InGaSe$_{2}$ in R3m, no. 160, nanosheet, layer number N = 1
functional: PBE+D3(BJ)
remark: doubtful
electron affinity: 4.45 eV

Si$_{4}$H, nanosheet, Cl substituted for the outermost H atoms
functional: optB86b-vdW
ionization potential: 5.86 eV

PdCoSi4 in P4/mmm, Fe substituting for Pd, 1 in 4
functional: DFT (PBEsol)
lattice constant a: 3.794 Å
lattice constant c: 5.674 Å
mean distance from the doped site to its 8 nearest neighbours: 2.336 Å
change in volume per atom: -2.581 %

PtAuSn$_{2}$(11$\bar{2}$0) surface in P$\bar{3}$m1, no. 164, 8.6 Å thick film
functional: DFT (PBE)
surface energy: 0.76 J/m²

Li2HfF6 in P-31m
functional: r2SCAN meta-GGA
remark: doubtful: it includes the strain energy of another functional's geometry
energy of formation: -3.69 eV per atom

orthorhombic lanthanum titanium trioxide
functional: DFT (PBEsol)
lattice constant a: 5.583 Å
lattice constant b: 7.833 Å
lattice constant c: 5.513 Å
density: 6.469 g/cm³
mean distance to the nearest neighbour: 2.088 Å
shortest distance between two atoms: 1.989 Å
lab value: a = 5.634, b = 5.616, c = 7.915 Å (orthorhombic perovskite, GdFeO3-type, 293 K, Pbnm setting, high-resolution neutron powder diffraction, on the paper's own axes)

BaCd2Sb2 in P-3m1, neutral Ba vacancy, 30-atom cell
functional: DFT (PBEsol)
density of states within about 0.4 eV of the Fermi level: 0.282 states/eV per atom

AlSb, (110) film, about 9 Å thick, with P for the outermost Sb
functional: DFT (PBE)
ionization potential: 5.07 eV

Ti$_{5}$Te$_{4}$ in I4/m, no. 87, V$_{Ti}^{×}$ defect (12-fold site), Te-rich limit, 27-atom supercell
functional: PET-OMAD-S (machine-learned potential)
defect formation energy: 0.58 eV

Na2H6SeSO10 in #1, lead at the sodium position (site 1 of 2), 1 of 4 replaced
functional: DFT-LDA
theoretical widest gap near the Fermi level: 2.227 eV
theoretical gap between filled and empty levels: 0.639 eV

TaNbN$_{2}$ in P$\bar{6}$, no. 174, C$_{N}$ defect, 16.7% C substitution
functional: DFT (PBE)
density of states within about 0.4 eV of the Fermi level: 0.129 states/eV per atom

WSSe in C2/m, sheet, 1 layer
functional: PET-MAD-S 1.6+D3(BJ) (machine-learned potential)
cleavage energy: 0.45 J/m²

Ge3SiO8 in C2/m, neutral Ge-on-Si antisite, 48-atom cell
functional: r2SCAN+rVV10
theoretical widest gap near the Fermi level: 3.170 eV
theoretical gap between filled and empty levels: 3.170 eV

B20 cobalt monosilicide in P2$_{1}$3, no. 198, V$_{Co}^{×}$ defect, Co-rich limit, 32-atom supercell
functional: PET-OMat-S+D3(BJ) (machine-learned potential)
defect formation energy: 1.85 eV

Pt$_{4}$SSe$_{7}$ in Pm, no. 6, In$_{Pt}$ defect (site 3 of 3), on 1 of 8 sublattice sites
functional: r2SCAN+rVV10
lattice constant a: 5.265 Å
lattice constant b: 7.479 Å
lattice constant c: 6.476 Å
mean distance from the doped site to its 6 nearest neighbours: 2.688 Å
change in volume per atom: 0.665 %

NiAsP(010) surface in Pca2$_{1}$, no. 29, 11.1 Å thick film
functional: DFT-LDA
remark: doubtful: it includes the strain energy of another functional's geometry
surface energy: 1.10 J/m²

Pd5InAs in P4/mmm, neutral As interstitial, 28-atom cell, from the pure elements
functional: PET-OMat-S (machine-learned potential)
defect formation energy: 1.63 eV

Si$_{2}$GeC in P6$_{3}$mc, no. 186, B$_{C}$ defect, on 1 of 8 sublattice sites
functional: DFT (PBE)
density of states within about 0.4 eV of the Fermi level: 0.154 states/eV per atom

Ga$_{8}$Te$_{2}$Se$_{5}$S in P3m1, no. 156, Br$_{Te}$ defect (site 2 of 2), 16.7% Br substitution
functional: PBE+D3(BJ)
remark: doubtful
net spin moment of the cell: 0.486 μB
largest spin moment on one atom: 0.022 μB

In$_{2}$AlP$_{3}$ in P$\bar{3}$m1, no. 164
functional: DFT (PBE)
lattice constant a: 3.810 Å
lattice constant c: 9.333 Å
density: 4.947 g/cm³
mean distance to the nearest neighbour: 2.654 Å
shortest distance between two atoms: 2.571 Å

Ga$_{2}$Al$_{2}$Sb$_{3}$As in Cm, no. 8
functional: DFT (PBE)
energy of mixing from GaAlSb2 and GaAlAs2 in the Cm structure: 18.82 meV/atom

In$_{8}$PAs$_{7}$ in R3, no. 146, P$_{As}^{×}$ defect (site 2 of 3), 32-atom supercell
functional: DFT (PBE)
mean outward shift of the defect site's first shell of neighbours: -0.068 Å
largest shift of a host atom: 0.087 Å

β-InSe in P63/mmc, sheet, 1 layer
functional: r2SCAN+D3(BJ)-ATM
theoretical band gap: 2.03 eV
lab value: bulk InSe (P63/mmc): band gap 1.34 eV (single crystal, 17 K, optical absorption edge)

TlSbPBr(11$\bar{2}$0) surface in R3m, no. 160, 7.9 Å thick film
functional: DFT (PBEsol)
electron affinity: 3.19 eV